Compound & Space group & Method & Remark & Result & experiment \\
\hline
EuNbN$_{2}$ & #166 & DFT-PBE & - & maximum on-site magnetic moment 6.35 Bohr magnetons; magnetic polarization J 0.00 T; absolute spin polarisation at the Fermi level 0.0 %; energy of the lowest non-ferromagnetic order relative to the ferromagnetic state -5 meV per magnetic atom & - \\
RbMg$_{2}$Mn$_{2}$As$_{3}$ & #99 & r2SCAN+rVV10 & - & maximum on-site magnetic moment 4.05 Bohr magnetons; magnetic polarization J 0.00 T; energy of the lowest non-ferromagnetic order relative to the ferromagnetic state -358 meV per magnetic atom & - \\
RbMn4AsS3 & Amm2 & r2SCAN+rVV10 & - & maximum on-site magnetic moment 3.87 Bohr magnetons; magnetic polarization J 0.00 T; energy of the lowest non-ferromagnetic order relative to the ferromagnetic state -513 meV per magnetic atom & - \\
Na$_{3}$Mn$_{4}$N$_{4}$ & #123 & DFT-r2SCAN & - & maximum on-site magnetic moment 2.71 Bohr magnetons; magnetic polarization J 0.00 T; absolute spin polarisation at the Fermi level 0.0 %; energy of the lowest non-ferromagnetic order relative to the ferromagnetic state -185.1 meV per magnetic atom & - \\
RbTi3PbBi4 & P6/mmm & DFT-r2SCAN & - & maximum on-site magnetic moment 0.54 Bohr magnetons; magnetic polarization J 0.08 T; absolute spin polarisation at the Fermi level 56 %; energy of the lowest non-ferromagnetic order relative to the ferromagnetic state 0.0 meV per magnetic atom & - \\
LiFeRh$_{2}$ & #225 & DFT-PBE & - & maximum on-site magnetic moment 3.06 Bohr magnetons; magnetic polarization J 0.00 T; absolute spin polarisation at the Fermi level 0.0 %; energy of the lowest non-ferromagnetic order relative to the ferromagnetic state -64 meV per magnetic atom & - \\
GdV$_{6}$Sn$_{4}$ & #166 & DFT-r2SCAN & - & maximum on-site magnetic moment 7.13 Bohr magnetons; magnetic polarization J 0.36 T; absolute spin polarisation at the Fermi level 3 %; energy of the lowest non-ferromagnetic order relative to the ferromagnetic state -33 meV per magnetic atom & - \\
UBeSi & #194 & DFT-PBE & - & maximum on-site magnetic moment 1.79 Bohr magnetons; magnetic polarization J 0.49 T; absolute spin polarisation at the Fermi level 88 %; energy of the lowest non-ferromagnetic order relative to the ferromagnetic state 13 meV per magnetic atom & - \\
NaV$_{2}$HSe$_{2}$ & #38 & r2SCAN+rVV10 & - & maximum on-site magnetic moment 1.67 Bohr magnetons; magnetic polarization J 0.00 T & - \\
ramsdellite MnO$_{2}$ & #62 & r2SCAN+U+rVV10 & - & maximum on-site magnetic moment 2.58 Bohr magnetons; magnetic polarization J 0.00 T; energy of the lowest non-ferromagnetic order relative to the ferromagnetic state -26 meV per magnetic atom & MnO2 (rutile, P42/mnm): ordered moment = 2.34 μB (for Mn, neutron scattering) \\
MnPa$_{2}$O$_{6}$ & #71 & r2SCAN+rVV10 & - & maximum on-site magnetic moment 4.37 Bohr magnetons; magnetic polarization J 0.00 T; energy of the lowest non-ferromagnetic order relative to the ferromagnetic state -6 meV per magnetic atom & - \\
MnO(OH)2 & P1 & r2SCAN+U & - & maximum on-site magnetic moment 2.49 Bohr magnetons; magnetic polarization J 0.00 T; energy of the lowest non-ferromagnetic order relative to the ferromagnetic state -5 meV per magnetic atom & - \\
CeMnGe & #129 & DFT-r2SCAN & - & maximum on-site magnetic moment 3.80 Bohr magnetons; magnetic polarization J 0.00 T; absolute spin polarisation at the Fermi level 0.0 %; energy of the lowest non-ferromagnetic order relative to the ferromagnetic state -121 meV per magnetic atom & ordered moment = 2.3 μB (for Mn, 295 K, neutron powder diffraction) \\
CeYSc$_{2}$O$_{6}$ & #26 & r2SCAN+U & the magnetic order is undecided & maximum on-site magnetic moment 0.94 Bohr magnetons; magnetic polarization J 0.09 T; energy of the lowest non-ferromagnetic order relative to the ferromagnetic state 0.0 meV per magnetic atom & - \\
Sr$_{2}$NiO$_{3}$Cl & #129 & DFT-r2SCAN & the magnetic order is undecided & maximum on-site magnetic moment 0.91 Bohr magnetons; magnetic polarization J 0.11 T; absolute spin polarisation at the Fermi level 100 %; energy of the lowest non-ferromagnetic order relative to the ferromagnetic state 0.0 meV per magnetic atom & - \\
Ba$_{2}$SmMoO$_{6}$ & #12 & r2SCAN+U & 4f moments left out & maximum on-site magnetic moment 0.52 Bohr magnetons; magnetic polarization J 0.00 T; energy of the lowest non-ferromagnetic order relative to the ferromagnetic state -14 meV per magnetic atom & - \\
U$_{2}$GeO$_{2}$ & #164 & DFT-r2SCAN & - & maximum on-site magnetic moment 1.90 Bohr magnetons; magnetic polarization J 0.00 T; absolute spin polarisation at the Fermi level 0.0 %; energy of the lowest non-ferromagnetic order relative to the ferromagnetic state -6 meV per magnetic atom & - \\
Ti3PtO & I4/mcm & DFT-r2SCAN & - & maximum on-site magnetic moment 0.28 Bohr magnetons; magnetic polarization J 0.18 T; absolute spin polarisation at the Fermi level 37 %; energy of the lowest non-ferromagnetic order relative to the ferromagnetic state 6 meV per magnetic atom & - \\
FeAl3O6 & R32 & r2SCAN+U & - & maximum on-site magnetic moment 3.92 Bohr magnetons; magnetic polarization J 0.00 T; energy of the lowest non-ferromagnetic order relative to the ferromagnetic state -172 meV per magnetic atom & - \\
Na$_{2}$IrO$_{4}$ & #55 & DFT-r2SCAN & the magnetic order is undecided & maximum on-site magnetic moment 0.36 Bohr magnetons; magnetic polarization J 0.14 T; absolute spin polarisation at the Fermi level 100 %; energy of the lowest non-ferromagnetic order relative to the ferromagnetic state 3 meV per magnetic atom & - \\
La$_{2}$Mn$_{2}$GaGe$_{3}$ & #119 & DFT-r2SCAN & - & maximum on-site magnetic moment 3.73 Bohr magnetons; magnetic polarization J 0.00 T; absolute spin polarisation at the Fermi level 0.0 %; energy of the lowest non-ferromagnetic order relative to the ferromagnetic state -105.3 meV per magnetic atom & - \\
CrTiO3 & R3c & r2SCAN+rVV10 & - & maximum on-site magnetic moment 2.19 Bohr magnetons; magnetic polarization J 0.47 T; absolute spin polarisation at the Fermi level 100 % & - \\
GdTiMoN$_{4}$ & #36 & DFT-r2SCAN & - & maximum on-site magnetic moment 6.87 Bohr magnetons; magnetic polarization J 1.03 T; absolute spin polarisation at the Fermi level 5 %; energy of the lowest non-ferromagnetic order relative to the ferromagnetic state 1 meV per magnetic atom & - \\
La2IrO6 & P21/c & DFT-r2SCAN & the magnetic order is undecided & maximum on-site magnetic moment 0.92 Bohr magnetons; magnetic polarization J 0.24 T; absolute spin polarisation at the Fermi level 75 %; energy of the lowest non-ferromagnetic order relative to the ferromagnetic state 2 meV per magnetic atom & - \\